First-principles data

Fm-3m Pt(110) on P42/mnm RuIn3(101) by r²SCAN+rVV10 with HSE06 band edges (remark: this method failed a lab check: a barrier's change between two metals on one substrate) -> φBn 0.251 eV, φBp 0.308 eV
vertical HfSeS/GaS heterostructure of monolayers by r²SCAN+rVV10 -> interlayer binding energy 13.2 meV/Å^2, d_int 3.42 Å, interlayer dipole step 0.0543 eV
cubic Sc₃InN(110) on a fcc Cu(110) substrate by r²SCAN+rVV10 -> work of separation 2.86 J/m^2, shortest interatomic distance across the interface 2.48 Å, contact potential difference -1.63 eV
Ge2 Th3 [#127] by DFT-r2SCAN -> volume 27 Å^3/atom; vs measured: volume = 26.51 Å³/atom (diffraction)
Nb2 V1 [#139], (1 1 0) surface plane by DFT-r2SCAN -> specific surface energy 2.2 J/m^2
monoclinic Ni₃Sn₄(100) on an orthorhombic Ir₂Si(001) substrate by r²SCAN+rVV10 -> work of separation 3.55 J/m^2, shortest interatomic distance across the interface 2.44 Å, contact potential difference -0.886 eV
R-3c Ga2O3(0001) on P-3m1 Ge2Sb2Te5(0001) by r²SCAN+rVV10 with HSE06 band edges -> valence-band edge of the film above that of the substrate -2.14 eV, conduction-band edge of the film above that of the substrate 2.16 eV
Fm-3m Cu(100) on P-43m Cu3NbS4(100) by r²SCAN+rVV10 with HSE06 band edges (remark: this method failed a lab check: a barrier's change between two metals on one substrate) -> φBn 0.736 eV, φBp 1.84 eV
cubic ZnSe(100) on a kesterite Cu₂ZnSnS₄(100) substrate by r²SCAN+rVV10 with HSE06 band edges -> valence-band edge of the film above that of the substrate -0.319 eV, conduction-band edge of the film above that of the substrate 0.693 eV
Cu(111) on HfO2(210) (polar orthorhombic hafnia structure) by r²SCAN+rVV10 (remark: this method failed a lab check: a work of adhesion's change between two substrates) -> work of separation 1.12 J/m^2, work of adhesion Wad (at most 2γ_metal) 1.12 J/m^2, wetting angle θ 113 deg
Pm-3m TaIr3(100) on Pa-3 PtP2(100) by r²SCAN+rVV10 -> shortest interatomic distance across the interface 2.23 Å, dipole potential step across the interface -0.399 eV
GaN channel with an a-Y₀.₉Si₀.₁O₁.₅₅ dielectric by r²SCAN with hybrid band edges (remark: a learned potential made the glass; this method failed a lab check: barrier for electrons) -> conduction-edge offset (insulator minus the semiconductor) 1.59 eV